Computed values

ordered Ta0.5Nb0.5C (P-4m2) | r²SCAN | bulk modulus: 226 GPa
wurtzite lithium iodide | PBEsol | formation energy: -1.37 eV per atom; vs experimental value: LiI (Fm-3m): formation enthalpy = -65.07 kcal/mol (298 K)
C (Fd-3m), at 12 GPa | GW (G0W0@PBE) | calculated smallest direct gap: 7.525 eV; vs experimental value: C (diamond, Fd-3m) at ambient pressure: smallest direct gap = 7.3 eV
WSi3C4 (P3m1) | GFN1-xTB (tight binding) | density of states within about 0.2 eV of the Fermi level: 0.248 states/eV per atom
rock-salt yttrium monoselenide | rev-vdW-DF2 | density of states within about 0.2 eV of the Fermi level: 0.494 states/eV per atom | mean Fermi velocity: 8.533 10⁵ m/s
MgSc3B8 (P6/mmm) | PBEsol | bulk modulus: 188 GPa
rock-salt magnesium sulphide (Fm-3m) | PET-OMat-S (machine-learned potential) | volume: 17.8 Å³ per atom; vs experimental value: volume = 17.61 Å³/atom (diffraction)
CaPb3Se4 (Pm-3m) | PET-OMAD-S (machine-learned potential) | shear modulus (Hill average): 23.74 GPa | Young's modulus (Hill average): 61.11 GPa | highest zone-centre vibration of the computed cell: 141.4 cm⁻¹ | energy of mixing from CaSe and PbSe in the Fm-3m structure: 6.998 meV/atom | Poisson's ratio (Hill average): 0.287 | longitudinal speed of sound in a polycrystal: 3.301 km/s
MgO (Fm-3m), +1.2% biaxial strain in the (001) plane | PET-OMAD-S (machine-learned potential) | volume: 9.5 Å³ per atom; vs experimental value: unstrained MgO (Fm-3m): volume = 9.34 Å³/atom (diffraction)
RuTi2C2N (P-3m1) | PET-OMat-S (machine-learned potential) | formation energy: -0.64 eV per atom
TaWSi (P3m1) | PBEsol | volume: 16.2 Å³ per atom
body-centered cubic potassium metal, under 3 GPa | PET-MAD-S 1.6 (machine-learned potential) | volume: 49.5 Å³ per atom; vs experimental value: K (Im-3m) at ambient pressure: volume = 75.62 Å³/atom (diffraction)
Hf3TiB8 (P6/mmm) | LDA | bulk modulus: 275 GPa
KLiTe (P4/nmm), under 4 GPa | PET-OMat-S (machine-learned potential) | mean lattice thermal conductivity at 300 K: 4.944 W/(m K) | lattice thermal conductivity across the c axis at 300 K: 6.066 W/(m K) | lattice thermal conductivity along the c axis at 300 K: 2.700 W/(m K) | mean lattice thermal conductivity at 300 K with a single isotope of each element: 5.236 W/(m K)
HfZr2NbN4 (P-6m2) | PET-MAD-S 1.6 (machine-learned potential) | shear modulus (Hill average): 174.3 GPa | Young's modulus (Hill average): 420.2 GPa | elastic constant C11: 485.5 GPa | elastic constant C12: 128.2 GPa | elastic constant C13: 94.47 GPa | elastic constant C33: 533.8 GPa
SiTaC2 (R-3m) | PET-MAD-S 1.6 (machine-learned potential) | elastic constant C44: 111.3 GPa | Poisson's ratio (Hill average): 0.283 | longitudinal speed of sound in a polycrystal: 6.686 km/s | transverse speed of sound in a polycrystal: 3.680 km/s | elastic Debye temperature: 569.7 K
ordered Sc0.5In0.5N (R-3m) | PBE (remark: without LO-TO splitting) | highest zone-center phonon: 563 cm⁻¹
BaAlGeH (P3m1), +1.6% uniaxial strain along [0001] | PBE0@PBE (remark: doubtful: the step to a band edge, which was taken from another method's bands, may not hold here) | calculated band gap: 1.71 eV
LiMg2P2 (I4/mmm) | PBE | volume: 20.6 Å³ per atom
Sr2CuO3 (Immm) | MACE-MPA-0 (machine-learned potential) | formation energy: -2.22 eV per atom
α-quartz SiO2 (P3121), +1% biaxial strain in the (0001) plane | Tersoff (force field) | energy relative to the unstrained cell: 0.881 meV/atom | mean in-plane stress, positive in tension: 1.039 GPa
GaBP2 (P3m1) | LDA | elastic constant C33: 325.3 GPa | elastic constant C44: 70.06 GPa | Poisson's ratio (Hill average): 0.204 | Vickers hardness (empirical estimate): 12.99 GPa | longitudinal speed of sound in a polycrystal: 7.732 km/s | transverse speed of sound in a polycrystal: 4.717 km/s
Rb2O6IBr (R3m) | rSCAN | hole mass (harmonic mean over directions): 1.272 m_e
D022 TaNi3 (I4/mmm) | PBEsol | elastic constant C13: 186.7 GPa | elastic constant C33: 358.9 GPa | elastic constant C44: 134.7 GPa | Drude plasma energy (mean over directions): 4.283 eV | Drude plasma energy (in the basal plane): 4.492 eV | Drude plasma energy (along c): 3.833 eV
hcp elemental silver | MS2 | volume: 16.8 Å³ per atom; vs experimental value: volume = 17.81 Å³/atom (diffraction)
Mo3Ag (Pm-3m) | PBEsol | bulk modulus: 244 GPa
YAg (R-3m) | LDA | density of states within about 0.4 eV of the Fermi level: 0.798 states/eV per atom
ordered Al0.25In0.75 (I4/mmm) | PBE (remark: doubtful: it includes the strain energy of another functional's geometry) | energy of mixing from In and Al in the I4/mmm structure: 121.4 meV/atom
RbK3H4 (Pm-3m) | PBEsol | longitudinal speed of sound in a polycrystal: 3.894 km/s | transverse speed of sound in a polycrystal: 2.378 km/s | elastic Debye temperature: 274.4 K
AlBNP (P3m1) | PBEsol | volume: 11.4 Å³ per atom
CuAu-type NaBi | PBEsol | mean Fermi velocity: 10.23 10⁵ m/s | shear modulus (Hill average): 17.11 GPa | Young's modulus (Hill average): 43.61 GPa | elastic constant C11: 82.03 GPa | elastic constant C12: 10.62 GPa | elastic constant C13: 14.62 GPa
HfNiGe (F-43m) | HSE03 | calculated band gap: 0.62 eV